1T-titanium(IV) selenide, -1% biaxial strain in the (0001) plane
functional: LDA
volume: 19.5 Å³ per atom
experiment: unstrained TiSe2 (P-3m1): volume = 21.80 Å³/atom (diffraction)

Bi3SbTe6 (R3m, No. 160), -2% biaxial strain in the (0001) plane
functional: LDA
volume: 32.1 Å³ per atom

K2NiF4 (I4/mmm)
functional: PBE
remark: not the ground state
volume: 15.7 Å³ per atom
experiment: volume = 14.99 Å³/atom (diffraction)

TaMo2ReS8 (Pmm2)
functional: PET-OMAD-S+D3(BJ) (machine-learned potential)
volume: 16.5 Å³ per atom